With HSE06, we obtain for PbS2 (I4/mcm) (+1.2% uniaxial strain parallel to [100]) an average volume per atom of 23.8 Å³/atom.
With HSE06, we obtain for AlRhTi2 (P4/mmm) an average volume per atom of 15.0 Å³/atom.
With GAM, we obtain for HfP2ScTi2 (P4mm) an average volume per atom of 15.6 Å³/atom.
Calculations on NH4At (Imm2) (+2% biaxial strain in the (001) plane) with N12 yield an average volume per atom of 18.5 Å³/atom.
With r2SCAN, we obtain for MgZnO2 (P4/mmm) (+0.5% uniaxial strain along [110]) an average volume per atom of 9.6 Å³/atom.
Experiment gives HfIr3 (Pm-3m) a volume of 15.13 Å³/atom (diffraction). With PBEsol, we obtain for Cu3Au-type HfIr3 an average volume per atom of 15.1 Å³/atom.
With r2SCAN, we obtain for AgAl2LiSe4 (I-42m) an average volume per atom of 23.7 Å³/atom.
With PBEsol, we obtain for NbPt3Ru6Ta2 (C2/m) (under an applied pressure of 6 GPa) an average volume per atom of 14.3 Å³/atom.
Calculations on CdMg2Te4Zn (P-4m2) (+1% biaxial strain parallel to (110)) with PBEsol yield an average volume per atom of 32.4 Å³/atom.
Calculations on Hf2S2Se4Ti (C2/m) with rVV10 yield an average volume per atom of 23.8 Å³/atom.
With r2SCAN+SOC, we obtain for LaAuSe2 (Pnnm) (-1.5% biaxial strain in the (010) plane) an average volume per atom of 28.4 Å³/atom.
With PET-OMat-S (machine-learned potential), we obtain for CoPrSi (P4/nmm) (remark: doubtful: it relaxed to a cell whose proportions differ from the given one's by over 8%) an average volume per atom of 19.5 Å³/atom.